Computed values

When tetragonal BaMg8Ag4 (I4/mmm, #139) is calculated with r²SCAN, the imaginary part of the interband dielectric function at 3 eV is 6.7 and the imaginary part of the interband dielectric function at 5 eV is 2.6.
We ran r²SCAN on ScCr2GeS6 (R3) and found that its mean atomic volume is 18.6 Å^3/atom.
When MgP4O11 (Cmce) is calculated with r2SCAN + SOC, the SOC-corrected r2SCAN band gap is 6.12 eV.
We ran r2SCAN+U on YMnTeO6 (C2/c) and found that its valence-band separation E_v1 − E_v2 within the VBM spin channel is 0.00 eV.
We ran r2SCAN+rVV10 on hexagonal TlBi2 (P6/mmm, #191) and found that its C11 is 67.4 GPa, its C12 is 51.7 GPa, its C13 is 27.2 GPa, its C33 is 82.7 GPa and its C44 is 10.9 GPa.
When defect chalcopyrite ZnGa2Te4 (I-4) is calculated with r2SCAN+rVV10, the G is 23.1 GPa, the Young's modulus is 57.5 GPa, the Poisson's coefficient ν is 0.24, the density is 5.64 g cm⁻³, the bulk modulus under hydrostatic loading is 37.4 GPa and the A_U is 0.72. Experiment gives ZnGa2Te4 (I-4) a density of 5.67 g/cm³ (defect chalcopyrite, structure assignment uncertain). Experiment gives ZnGa2Te4 (alloy, I-42m) a bulk modulus of 39.8 GPa (295 K, diamond-anvil X-ray diffraction to 12.1 GPa).
When orthorhombic In4Ga2Bi (Cmmm, #65) is calculated with r²SCAN, the average Bader volume of In is 26.1 Å3, the average Bader volume of Ga is 20.5 Å3 and the average Bader volume of Bi is 33.3 Å3.
When tetragonal BaAu2Ga2 (P4/nmm, #129) is calculated with r²SCAN, the N(E_F) including spin-orbit coupling is 0.51 per eV per atom.
We ran r²SCAN on Ag4Si (P-421c) and found that its density of states at the Fermi level is 0.082 per eV per atom.
When monoclinic Ag4BrCl6 (Cm, #8) is calculated with r2SCAN+rVV10, the minimum silver–chlorine bond distance d_min is 2.45 angstrom and the minimum silver–bromine bond distance d_min is 2.59 angstrom.
We ran r2SCAN+rVV10 on tetragonal Cu2TeBr (P4mm, #99) and found that its Br 4p PDOS per atom integrated over occupied states is 5.5 and its band center ε_4p − E_F of occupied Br states is -4.35 eV.
We ran r2SCAN+U on cubic BiCu3Ni4O12 (Im-3, #204) and found that its unscreened intraband plasma energy is 2.49 eV, its lowest plasmon energy is 8.28 eV, its solar absorptance α_s (opaque) is 62 %, its T_lum (film thickness 10 nm) is 54 % and its mean imaginary part of the interband dielectric function from 800 to 2500 nm is 14.
We ran r²SCAN on hexagonal Nb4GeC2P (P-6m2, #187) and found that its G is 121 GPa, its Young's modulus is 305 GPa, its Poisson's coefficient ν is 0.27, its density is 7.40 g cm⁻³, its bulk modulus under hydrostatic loading is 218 GPa and its A_U is 0.70.
We ran r²SCAN on rhombohedral TlPt(PO4)2 (R-3, #148) and found that its magnetization M is 0.08 μB/atom.
When monoclinic K3CeCd2O6 (C2/m, #12) is calculated with r2SCAN shifted to the HSE06 gap, the refractive index at 589 nm at 35° to the c axis is 1.08, the index of refraction at 589 nm along a principal axis tilted 29° from a is 0.46 and the principal refractive index at 589 nm (48° from b) is 1.91.
When tetragonal ScRh2Si2 (I4/mmm, #139) is calculated with r²SCAN, the enthalpy of formation is -1.09 eV per atom.
When GdPuO4 (I41/amd) is calculated with r²SCAN, the magnetization M is 1.67 μB/atom.
When YPuTe2 (R-3m) is calculated with r2SCAN+rVV10, the magnetisation μ_0M is 0.57 T and the spin polarisation at the Fermi level is 37 %.
When Ca2Pt4Ga3Sb (P-4m2) is calculated with r²SCAN, the electric field gradient V_zz at Ca is 0.92 ×10²¹ V/m², the (V_xx − V_yy)/V_zz at the Ca site is 0.65, the unsigned quadrupole coupling constant (QCC) of Ca is 0.911 MHz, the highest-frequency Ca NQR line is 0.186 MHz, the electric field gradient V_zz at Sb is -11.1 ×10²¹ V/m² and the (V_xx − V_yy)/V_zz at the Sb site is 0.00.
When triclinic C7H5BrO3 (P-1, #2) is calculated with r2SCAN+rVV10, the effective hole mass 3° away from the [10−1] direction is 4.7 mₑ and the hole mass m_h at 10° off the b-axis is 20 mₑ.
When rhombohedral ordered Hg0.5Cd0.5Cl (R-3m, #166) is calculated with r2SCAN+rVV10, the computed direct gap E_g^dir is 2.61 eV and the computed band gap in the presence of spin-orbit coupling is 1.49 eV.
When monoclinic C2H10O3S (P21/c, #14) is calculated with r2SCAN+rVV10 shifted to the HSE06 gap, the refractive index at 589 nm at 46° to the c axis is 1.54, the index of refraction at 589 nm along a principal axis tilted 30° from a is 1.58 and the n (E ∥ b, λ = 589 nm) is 1.59.
When tetragonal La2NiCu3Si4 (P-4m2, #115) is calculated with r²SCAN, the ⟨q_Bader⟩(La) is 1.51 e, the ⟨q_Bader⟩(Ni) is -0.47 e, the ⟨q_Bader⟩(Cu) is -0.29 e and the ⟨q_Bader⟩(Si) is -0.42 e.
We ran r2SCAN+rVV10 on monoclinic LaSb3Se6 (P21/m, #11) and found that its mean atomic volume is 28.8 Å^3/atom.
When monoclinic Sc6Si2SeS3 (C2/m, #12) is calculated with r²SCAN, the imaginary part of the interband dielectric function at 0.5 eV is 13, the imaginary part of the interband dielectric function at 0.75 eV is 13, the imaginary part of the interband dielectric function at 1 eV is 9.8, the imaginary part of the interband dielectric function at 1.25 eV is 11, the imaginary part of the interband dielectric function at 1.5 eV is 11 and the imaginary part of the interband dielectric function at 2 eV is 12.
We ran r²SCAN on Ba2PdSn6 (P-3m1) and found that its bulk elastic modulus is 34 GPa.
We ran r²SCAN on Sc6CuC4 (Cmcm) and found that its unscreened intraband plasma energy is 1.90 eV, its minimum Drude plasma frequency over polarization directions is 0.82 eV, its lowest plasmon energy is 12.11 eV, its solar absorptance α_s (opaque) is 54 %, its T_lum (film thickness 10 nm) is 29 % and its width of the energy range where the principal components of Re ε differ in sign is 0.08 eV.
When NaFeVS3 (P21/m) is calculated with r²SCAN, the energy above the ground-state hull is 22 meV/atom, the atomisation energy per atom is 4.28 eV per atom and the density is 3.19 g cm⁻³.
We ran r²SCAN on tetragonal LiScTl2 (P4/mmm, #123) and found that its mean atomic volume is 21.9 Å^3/atom.
We ran r²SCAN on TiRhIrGe (I-4m2) and found that its electric field gradient V_zz at Ge is 3.01 ×10²¹ V/m², its (V_xx − V_yy)/V_zz at the Ge site is 0.00, its unsigned quadrupole coupling constant (QCC) of Ge is 14.2 MHz and its highest-frequency Ge NQR line is 2.37 MHz.
We ran r2SCAN+rVV10 on monoclinic Li3BiI6 (C2, #5) and found that its computed bandgap energy is 2.91 eV.
We ran r²SCAN on cubic Nb3Rh (Fm-3m, #225) and found that its real part of the dielectric function at 633 nm is -17 and its imaginary permittivity ε″ at 633 nm is 48.